First-principles data

ordered Ta0.5Nb0.5N (P3m1), at 20 GPa by r²SCAN => calculated electronic band gap 0.00 eV
ordered Ge2.5Si0.5N4 (F-43m), biaxial ε_∥ = +1%, (111) plane by HSE06@PBE => calculated electronic band gap 2.89 eV
CuIn5Se8 (P-42m), biaxial ε_∥ = -2%, (001) plane by PBEsol (remark: doubtful: the gap is so narrow that the bands may be crossed or inverted) => calculated electronic band gap 0.12 eV [measured: CuIn5Se8 (P-42m): band gap = 1.32 eV (film)]
BaIPPb (Pmm2) by vdW-DF-cx (remark: doubtful: the gap is so narrow that the bands may be crossed or inverted) => calculated electronic band gap 0.11 eV
TiGeO4 (Cmmm), on the lattice of HfGeO4 by GW (G₀W₀@PBEsol) => calculated electronic band gap 2.30 eV
zinc-blende cadmium telluride (F-43m), -4.5% strain applied along the [111] axis by HSE06@PBE => calculated electronic band gap 1.10 eV [measured: unstrained CdTe (F-43m): band gap = 1.5 eV (bulk)]
SiGe (Imm2) by r²SCAN => calculated electronic band gap 0.61 eV [measured: Si0.5Ge0.5 (alloy, amorphous): optical gap = 1.45 eV (film, hydrogenated a-Si,Ge:H, about 50 at.% Ge, glow discharge, Tauc plot)]
KO6ScZr2 (Amm2) by B3LYP => calculated electronic band gap 5.35 eV
Ba2ZrSnO6 (P4/mmm), +3% uniaxial strain along [001], other dimensions held by HSE06@PBE => calculated electronic band gap 3.51 eV [measured: unstrained BaZr0.5Sn0.5O3 (alloy, Pm-3m): band gap = 4.2 eV (UV-vis diffuse reflectance at room temperature)]
PbSn2O3 (P4/nmm) by HSE06 => calculated electronic band gap 0.83 eV
tetragonal lead titanium oxide (P4mm) by GW (G₀W₀@PBE) => calculated electronic band gap 3.49 eV
CaSe4Y2 (P3m1), at 1.5 GPa by HSE06@PBE => calculated electronic band gap 1.26 eV
CoMnNi5Pt (Pmmm), (001)-plane biaxial strain: -1.5%, cell clamped out of plane by PBE => calculated electronic band gap 0.00 eV
CrBr3 (chromium(III) bromide), 2D slab by LDA => calculated electronic band gap 1.44 eV
ScAlO3 (scandium aluminate) (Cm) by vdW-DF2 => calculated electronic band gap 4.15 eV
FeAlO3 (R32), at 6 GPa by LDA => calculated electronic band gap 0.79 eV
clinoenstatite (MgSiO3) (P21/c), -0.8% biaxial strain in the (010) plane by mBJ => calculated electronic band gap 7.10 eV [measured: unstrained MgSiO3 (enstatite, Pbca): band gap = 8.8 eV (300 K, normal-incidence specular reflectance)]
ordered Ba0.5Sr0.5ZrO3 (Pmm2), +3% strain applied along the [001] axis by PBEsol0 => calculated electronic band gap 5.66 eV
AsGaIn2Sb2 (Imm2) by r²SCAN => calculated electronic band gap 0.00 eV
NaCl-type calcium selenide by r²SCAN => calculated electronic band gap 2.53 eV [measured: band gap = 3.85 eV (NaCl type, single crystal, 2 K, indirect, X conduction band to Gamma valence band)]
ordered Ge0.25Si0.75O2 (P-4), +3% strain applied along the [100] axis by HSE06@PBE => calculated electronic band gap 7.03 eV
HfSiO4 (hafnium orthosilicate) (Cmmm), shear strain of +3% between the [010] and [100] directions by HSE06@PBE => calculated electronic band gap 3.79 eV [measured: unstrained HfSiO4 (amorphous): band gap = 6.0 eV]
ZrMg (Pm-3m) by PBEsol => calculated electronic band gap 0.00 eV
GeO3Sn (Pm-3m), at the lattice parameters of GeTiO3 by PBE0 => calculated electronic band gap 4.05 eV
B2FePd (Pmc2_1) by PBEsol => calculated electronic band gap 0.00 eV
MnGeO3 (manganese metagermanate) (R3c), biaxial ε_∥ = -3.6%, (0001) plane by RPBE => calculated electronic band gap 0.00 eV
ordered Hf0.5Ti0.5NbO4 (C222) by r²SCAN => calculated electronic band gap 0.00 eV
bulk Janus 3R-MoSSe, biaxial ε_∥ = +2%, (0001) plane by HSE06@PBE => calculated electronic band gap 1.06 eV [measured: MoSSe (P3m1): band gap = 1.96 eV (film, 1 layer, 13 K, scanning tunnelling spectroscopy)]
Hf2N6Nb3V (P3m1) by PBE => calculated electronic band gap 0.00 eV
auricupride (AuCu3), biaxial ε_∥ = +1.6%, (001) plane by r²SCAN => calculated electronic band gap 0.00 eV [measured: unstrained AuCu3 (Pm-3m): band gap = 0 eV (a metal, no gap)]
ordered ZrS0.5Se1.5 (P3m1) by optB88-vdW => calculated electronic band gap 0.27 eV
ordered MoSe0.5Te1.5 (P3m1) by GW (G₀W₀@PBEsol) => calculated electronic band gap 0.93 eV